Simulation summary

Task: estimate the r2SCAN+rVV10 result for thallium antimonide (space group P2_1/c, monoclinic).
Answer: cell volume per atom 32.1 Å³ per atom
In experiments on TlSb (Pm-3m), the volume is 28.76 Å³/atom (diffraction).

Task: estimate the r2SCAN+rVV10 result for Cs3P7 (space group R32, rhombohedral).
Answer: cell volume per atom 33.8 Å³ per atom

Q: What does r2SCAN give for Y2MnCo3 (space group C2/c)?
A: The cell volume per atom is 16.2 Å³ per atom.

Q: What does r2SCAN give for Pb(OH)3 (space group P1, triclinic)?
A: The cell volume per atom is 10.4 Å³ per atom.

Q: What does r2SCAN give for BaCu2SiP3 (space group Ama2, orthorhombic)?
A: The cell volume per atom is 19.4 Å³ per atom.

Q: What does r2SCAN give for GdPd5Ag2 (space group Immm, orthorhombic)?
A: The cell volume per atom is 16.7 Å³ per atom.

Task: estimate the r2SCAN result for Os2WAl (space group Fm-3m, cubic).
Answer: cell volume per atom 14.4 Å³ per atom

Task: estimate the r2SCAN result for LiFe3CoSi5 (space group Cm, monoclinic).
Answer: cell volume per atom 10.3 Å³ per atom

Q: What does LDA give for Th6PaRu3 (space group P6_3mc, hexagonal)?
A: The cell volume per atom is 24.7 Å³ per atom.

Task: estimate the r2SCAN result for Ba2CuPdO4 (space group Amm2, orthorhombic).
Answer: cell volume per atom 16.9 Å³ per atom

Q: What does r2SCAN+rVV10 give for Mn7Cu2Bi6Sb2 (space group P-3m1, trigonal)?
A: The cell volume per atom is 22.3 Å³ per atom.

Q: What does r2SCAN+rVV10 give for FeNb2S4 (space group Pc, monoclinic)?
A: The cell volume per atom is 17.1 Å³ per atom.

Q: What does rev-vdW-DF2 give for CaY2Br6 (space group C2/m)?
A: The cell volume per atom is 30.8 Å³ per atom.

Task: estimate the PBE result for cobalt monoaluminide (space group P2_13, cubic).
Answer: cell volume per atom 12.1 Å³ per atom

Task: estimate the r2SCAN+U result for Cu3Fe4ThO12 (space group Im-3).
Answer: cell volume per atom 10.3 Å³ per atom

Q: What does r2SCAN give for SrHgSiTe4 (space group C2, monoclinic)?
A: The cell volume per atom is 34.6 Å³ per atom.

Task: estimate the HSEsol result for Na2MgZnP2 (space group P-4m2, tetragonal).
Answer: cell volume per atom 19.5 Å³ per atom

Q: What does r2SCAN0 give for Li2SiO3 (space group Cmc21)?
A: The cell volume per atom is 9.6 Å³ per atom.
As measured, it has a volume of 9.83 Å³/atom (298 K, diffraction).

Task: estimate the optB86b-vdW result for LiOH·H2O (space group C2/m, monoclinic).
Answer: cell volume per atom 7.6 Å³ per atom
Experiment gives it a volume of 7.59 Å³/atom (diffraction).

Task: estimate the r2SCAN+U result for CsZnNiF6 (space group Imma).
Answer: cell volume per atom 14.8 Å³ per atom

Task: estimate the PBE result for ErCr2B6 (space group Immm, orthorhombic).
Answer: cell volume per atom 9.1 Å³ per atom

Q: What does r2SCAN+U give for ZnMn4O5 (space group R3m, rhombohedral)?
A: The cell volume per atom is 12.9 Å³ per atom.

Q: What does r2SCAN give for Co2VGa (space group Fm-3m)?
A: The cell volume per atom is 11.7 Å³ per atom.
Experimentally, it has a volume of 12.08 Å³/atom (diffraction).

Q: What does r2SCAN+rVV10 give for LiPbOBr (space group Pnma)?
A: The cell volume per atom is 21.7 Å³ per atom.

Q: What does PBE give for Be2N (space group Fm-3m, cubic)?
A: The cell volume per atom is 7.2 Å³ per atom.

Task: estimate the r2SCAN result for Y2MgFe3 (space group R-3m, rhombohedral).
Answer: cell volume per atom 18.7 Å³ per atom

Task: estimate the r2SCAN result for CeCo4B (space group P6/mmm, hexagonal) (spin polarization neglected).
Answer: cell volume per atom 11.9 Å³ per atom
In the lab, CeCo4B (P6/mmm) shows a volume of 12.53 Å³/atom (diffraction).

Task: estimate the r2SCAN+rVV10 result for AuInP2 (space group C222_1, orthorhombic).
Answer: cell volume per atom 27.9 Å³ per atom

Task: estimate the r2SCAN result for Pd6Al2Ge (space group P-62m, hexagonal).
Answer: cell volume per atom 14.7 Å³ per atom

Q: What does r2SCAN+rVV10 give for Mn2CrF6 (space group P2_1, monoclinic)?
A: The cell volume per atom is 12.8 Å³ per atom.

Q: What does PBE give for LiMnPtSn (space group F-43m, cubic)?
A: The cell volume per atom is 16.1 Å³ per atom.

Task: estimate the r2SCAN result for LaNi2Si2 (space group I4/mmm, tetragonal).
Answer: cell volume per atom 16.3 Å³ per atom